DFT results

cubic Laves phase NbCo₂ was studied in RPBE, where its formation energy equals -0.13 eV per atom. When it is measured, the formation enthalpy is -13.7 kcal/mol (298 K).
CaFe4Sb12 (space group Im-3) was studied in r²SCAN, where its spin moment of Fe equals 1.45 μB.
Within r²SCANh, Ir3Ge7-type Mo₃Sb₇ is found to have a magnetic moment of 0.00 μB per atom.
Within r²SCANh, cubic Dy₂O₃ (remark: 4f levels left out) is found to have a calculated band gap of 5.31 eV. Experimentally, Dy2O3 (Ia-3) has a band gap of 5.0 eV.
C (space group Fd-3m) was studied in PET-MAD, Reuss's bound at 300 K, on a structure that the potential relaxed and DFT didn't, where its bulk modulus equals 402 GPa. When it is measured, the bulk modulus is 443 GPa (diamond).
Within r²SCAN, alpha-PdSn₂ is found to have a lattice constant a of 6.531 Å and a lattice constant c of 24.566 Å. Experiment gives PdSn2 (I41/acd) a = 6.491, c = 24.353 Å (diffraction).
rock-salt NaCl was studied in r²SCAN0, where its calculated band gap equals 7.76 eV. In the lab, it shows a band gap of 8.9 eV.
Within revPBE+D3, FeGe2 (space group I4/mcm) is found to have a lattice constant a of 5.811 Å and a lattice constant c of 4.860 Å. Experiment gives it a = 5.911, c = 5.001 Å (C16 type).
Within r²SCAN+rVV10, spinel ZnGa₂O₄ is found to have a lattice constant a of 8.307 Å. In experiments on it, a = 8.34 Å (H1_1 (spinel type), diffraction).
Within GGA-PBE, FeB-type LaSi (space group Pnma) is found to have a volume of 25.7 Å³ per atom. When LaSi (Pnma) is measured, the volume is 25.16 Å³/atom (diffraction).
Within vdW-DF2, dwornikite (NiSO₄·H₂O) is found to have an elastic constant C33 of 87.7 GPa, an elastic constant C44 of 32.6 GPa and an elastic constant C66 of 26.3 GPa.
cubic Mg₂Si (space group Fm3̄m, No. 225) was studied in PBE0, where its formation energy equals -0.20 eV per atom. In the lab, Mg2Si (Fm-3m) shows a formation enthalpy of -67 kJ/mol.
ferroelectric LiNbO₃ (space group R3c, No. 161) (single point on the r2SCAN geometry) was studied in r²SCAN with independent particles and HSE06's gap, at long wavelengths, where its refractive index equals 2.17 and its birefringence equals 0.0972. In the lab, LiNbO3 (R3c) shows a refractive index of 2.2 (at 1060 nm, 298 K) and a size of the birefringence of 0.086 (single crystal, at 633 nm).
Within G0W0 from HSE06 with spin-orbit coupling, ilmenite NiTiO3 (space group R-3) (on the r2SCAN+U structure) is found to have a calculated band gap of 4.90 eV.
hematite (Fe₂O₃) was studied in r²SCAN, where its lattice constant a equals 5.004 Å and its lattice constant c equals 13.752 Å. Experiment gives it a = 5.036, c = 13.749 Å (hematite (alpha, corundum structure)).
Within DFT-LDA, WCl6 (space group R-3) is found to have a volume of 22.7 Å³ per atom. Measurements on it find a volume of 25.50 Å³/atom (diffraction).
trigonal Cs₃Sb₂I₉ (space group P3̄m1, No. 164) was studied in HSE06+D3, where its calculated least direct gap equals 1.80 eV.
CeMoO4Cl (space group Pc) was studied in r²SCAN+rVV10, where its formation energy equals -2.77 eV per atom.
orthorhombic Cr₃C₂ (space group Pnma, No. 62) was studied in vdW-DF3-opt2, where its elastic constant C33 equals 517 GPa, its elastic constant C44 equals 238 GPa and its elastic constant C66 equals 250 GPa.
Within r²SCAN, Ca(OH)2 (space group P-3m1) is found to have a bulk modulus of 38 GPa. As measured, Ca(OH)2 (P-3m1) has a bulk modulus of 33 GPa.
OsTe2 (space group Pa-3) was studied in r²SCAN, where its lattice constant a equals 6.441 Å. In experiments on it, a = 6.37 Å (C2 (pyrite type)).
layered perovskite Sr₂RuO₄ was studied in rVV10, where its lattice constant a equals 3.905 Å and its lattice constant c equals 12.922 Å. Experimentally, Sr2RuO4 (I4/mmm) has a = 3.87, c = 12.74 Å (K2NiF4 type).
BaTm2CuO5 (space group Pnma) was studied in GGA-PBEsol (remark: 4f levels left out), where its calculated least direct gap equals 0.75 eV.
orthorhombic Mo₂BC (space group Cmcm, No. 63) was studied in BEEF-vdW, where its volume equals 10.4 Å³ per atom.